Simulation summary

Task: estimate the AM05 result for Cu substituting for Ir (site 2 of 5) in Ru9Ir5 (P3m1) (20% Cu).
Answer: density of states within about 0.4 eV of the Fermi level 0.862 states/eV per atom

Task: estimate the r2SCAN+SOC result for a neutral Rh-on-La antisite in La2Rh3Au (R-3m) (24-atom cell).
Answer: density of states within about 0.4 eV of the Fermi level 0.670 states/eV per atom

Q: What does r2SCAN give for a (100)-oriented surface of TaV5C4 (C2/m) (d_slab = 6.1 Å)?
A: The mean distance to the nearest neighbour is 2.009 Å, the distance between the film's outermost nuclei is 4.551 Å and the shortest distance between two atoms is 1.975 Å.

Task: estimate the PBEsol result for a (010)-oriented surface of W4Mo2C3 (Cm) (d_slab = 4.5 Å).
Answer: density of states within about 0.2 eV of the Fermi level 0.895 states/eV per atom

Task: estimate the r2SCAN result for Cu5Ge (R32).
Answer: lattice constant a 4.460 Å and lattice constant c 12.58 Å

Task: estimate the PBEsol result for a (11-20)-oriented surface of Sc2In2S (R-3m) (d_slab = 8.7 Å).
Answer: work function 3.18 eV

Task: estimate the HSE06 result for a barium-on-strontium substitution (Ba_Sr) in SrCa2YPt (P2/m) (substitution level 1/6).
Answer: substitution energy -0.02 eV

Task: estimate the HSE06 result for Sn substituting for Te in CuAlTe2 (I-42d) (1 in 16).
Answer: computed widest gap near the Fermi level 1.162 eV and computed gap between filled and empty levels 0.000 eV
In the lab, undoped CuAlTe2 (I-42d) shows a band gap of 2.06 eV.

Task: estimate the mTASK result for InGaAl8As4Sb6 (Pm).
Answer: electron effective mass 0.15 electron masses

Q: What does N12 give for a (110)-oriented surface of Zr4FeGa (P4/mcc) (d_slab = 9.1 Å)?
A: The density of states within about 0.2 eV of the Fermi level is 1.014 states/eV per atom.

Q: What does PET-OMat-S (machine-learned potential) give for Zr4RuOs3Fe4Sn4 (P-43m)?
A: The shear modulus (Hill average) is 92.41 GPa, the Young's modulus (Hill average) is 235.8 GPa, the elastic constant C11 is 292.3 GPa, the elastic constant C12 is 117.0 GPa, the elastic constant C44 is 95.72 GPa and the highest zone-centre vibration of the computed cell is 255.3 cm⁻¹.

Task: estimate the TM result for a (110)-oriented surface of Pt5Au (P4/mmm) (d_slab = 9.9 Å) (remark: doubtful).
Answer: density of states within about 0.2 eV of the Fermi level 1.477 states/eV per atom

Task: estimate the r2SCAN result for a (010)-oriented surface of SrCuCo2F8 (Cmmm) (d_slab = 7.2 Å) (remark: doubtful).
Answer: computed band gap 0.19 eV

Q: What does TM give for ScCuSnS3 (Cmc2_1)?
A: The electron effective mass is 0.75 electron masses.

Q: What does rev-vdW-DF2 give for an arsenic-on-sulfur substitution (As_S) (site 4 of 6) in Sn2S3Se (P3m1) (substitution level 1/18)?
A: The net spin moment of the cell is 0.999 μB and the largest spin moment on one atom is 0.213 μB.

Task: estimate the DD-r2SCANH result for BaGa2B2O7 (Cmcm).
Answer: computed widest gap near the Fermi level 7.897 eV and computed gap between filled and empty levels 7.897 eV

Q: What does mBEEF give for a (110)-oriented surface of Mo2GeSi3 (P4mm) (d_slab = 6.8 Å)?
A: The density of states within about 0.2 eV of the Fermi level is 0.636 states/eV per atom.

Q: What does PET-OMat-S (machine-learned potential) give for MgCd3AsSe2I (P1)?
A: The bulk modulus is 36 GPa.

Q: What does LDA give for BaSrAl2 (Cmcm)?
A: The formation energy is -0.20 eV per atom.

Q: What does LAK give for a cadmium-on-magnesium substitution (Cd_Mg) (next to 10 Mg) in CaMg11Pd (C2/m) (4.55% Cd-doped)?
A: The density of states within about 0.4 eV of the Fermi level is 0.436 states/eV per atom.

Task: estimate the r2SCAN result for a scandium-on-zirconium substitution (Sc_Zr) in YZr3N4 (Pm-3m) (substitution level 1/12).
Answer: lattice constant a 4.649 Å, mean distance from the doped site to its 6 nearest neighbours 2.318 Å and change in volume per atom -0.232 %

Task: estimate the BEEF-vdW result for a platinum-on-palladium substitution (Pt_Pd) in MgPdNiO4 (Imma) (substitution level 1/4) (remark: doubtful: it includes the strain energy of another functional's geometry).
Answer: substitution energy -0.34 eV

Task: estimate the PET-MAD-S 1.6 (machine-learned potential) result for the (100) surface of SrCa4S5 (C2/m) (5.8 Å film).
Answer: surface energy 1.38 J/m²

Q: What does PET-OMat-S (machine-learned potential) give for a (110)-oriented surface of ZrVAg (P4/nmm) (d_slab = 8.6 Å)?
A: The surface energy is 1.41 J/m².

Q: What does PBEsol+DMFT give for MnRh2In (Fm-3m) (remark: not the ground state)?
A: The largest lasting moment of a d shell in the paramagnet is 4.025 μB and the largest instantaneous moment of a d shell is 4.123 μB.

Task: estimate the r2SCAN result for ZnGeAs2 (Ama2).
Answer: computed band gap 0.00 eV
When ZnGeAs2 (chalcopyrite, I-42d) is measured, the band gap is 1.15 eV (300 K).

Task: estimate the HSE06 result for a (100)-oriented surface of CeCuOS (P4/nmm) (d_slab = 3.8 Å).
Answer: largest spin moment on one atom 0.900 μB

Task: estimate the r2SCAN result for HfZr2Rh2NiAl3 (Amm2).
Answer: density of states within about 0.2 eV of the Fermi level 0.481 states/eV per atom

Q: What does r2SCAN+SOC give for Nb substituting for Ta (11-fold site) in Ta5Cu4Ge4 (P-1) (1 in 10)?
A: The density of states within about 0.4 eV of the Fermi level is 0.279 states/eV per atom.

Task: estimate the PBEsol result for a (100)-oriented surface of LiCe2O3H (Immm) (d_slab = 3.4 Å).
Answer: computed band gap 0.00 eV

Q: What does r2SCAN give for a (100)-oriented surface of Cu2AlBSe4 (I-4) (d_slab = 8.1 Å) (remark: doubtful: the cells may differ in a second way, such as a distortion that only some of them made, so their differences needn't come from the stated change)?
A: The ionization energy is 5.61 eV.

Task: estimate the r2SCAN+rVV10 result for ScRuCoP2 (I-4m2).
Answer: volume 13.5 Å³ per atom